Calculated properties

Within DFT-PBEsol, Sr$_2$PdH$_4$ (I4/mmm) is found to have a cell volume per atom of 14 Å^3/atom. Within r2SCAN+D3(BJ)-ATM, CsLiZrF$_6$ (P312) is found to have a low-frequency dielectric constant of 6. In the lab, GaP (F-43m) shows a volume of 20.24 Å³/atom (diffraction). Within GFN1-xTB (tight binding), cubic GaP is found to have a cell volume per atom of 23 Å^3/atom. Within PET-OMat-S (machine-learned potential), Ta2W4Ti (R-3m) is found to have a shear modulus (VRH average) of 64.68 GPa, a modulus of elasticity (Hill average) of 177.3 GPa, a C11 of 310.7 GPa, a C12 of 185.7 GPa, a C13 of 188.1 GPa and a C33 of 314.8 GPa. Within MACE-MPA-0 (machine-learned potential), Zr$_4$CN$_3$ (P2/m) is found to have a formation energy from the elements of -1.5 eV per atom. Li$_2$CuAs (P6$_3$/mmc) was studied in DFT-r2SCAN, where its cell volume per atom equals 15 Å^3/atom. FeCu$_4$S$_4$ (I-42m) (+2% uniaxial strain parallel to [001]) was studied in MACE-MPA-0 (machine-learned potential) (remark: without LO-TO splitting), where its highest Γ-point phonon frequency equals 331 1/cm. Within DFT-r2SCAN, Mg$_2$CdHgSe$_4$ (Pm) (biaxial ε$_∥$ = +0.5%, (100) plane) (remark: doubtful) is found to have a relative permittivity ε$_r$ (electronic contribution, averaged over directions) of 5.588 and a direction-averaged n(0) of 2.364. Na$_2$CaSnSTe$_3$ (Cm) was studied in DFT-PBEsol (remark: doubtful), where its relative permittivity ε$_r$ (electronic contribution, averaged over directions) equals 5.306 and its direction-averaged n(0) equals 2.304. Within DD-RSH-CAM, FrCsIn$_2$S$_4$ (C2) is found to have a computed energy gap of 4.5 eV. ScPd$_2$Mg$_2$ (P-3m1) was studied in PET-OMAD-S (machine-learned potential), where its shear modulus (VRH average) equals 29.81 GPa, its modulus of elasticity (Hill average) equals 79.55 GPa, its C11 equals 122.5 GPa, its C12 equals 65.80 GPa, its C13 equals 56.27 GPa and its C33 equals 118.8 GPa. Within evGW@r2SCAN, InSnS3 (P-31m) (on the lattice of InGeS3) is found to have a computed lowest direct bandgap of 2.198 eV. YPdAs (F-43m) was studied in DFT-r2SCAN, where its hole effective mass m$_h$* harmonically averaged over directions equals 0.113 m_0. Within DFT-PBEsol, Pd3CuIn2 (P4/mmm) is found to have a direction-averaged ω$_p$ of 6.595 eV, an intraband plasma frequency ω$_p$ (E ∥ ab) of 7.008 eV, an intraband plasma energy for polarisation parallel to the c axis of 5.678 eV, an orientationally averaged ρλ figure of merit of 9.654 10⁻¹⁶ Ω m², an in-plane ρλ product of 8.956 10⁻¹⁶ Ω m² and a ρλ along the c-axis of 11.44 10⁻¹⁶ Ω m². BaMgHg$_2$Al$_2$ (P-3m1) (keeping the BaMgAu$_2$Al$_2$ lattice) was studied in DFT-PBEsol (remark: without LO-TO splitting), where its highest Γ-point phonon frequency equals 291 1/cm. HfTaAl$_2$ (Cmmm) was studied in DFT-r2SCAN, where its cell volume per atom equals 17 Å^3/atom.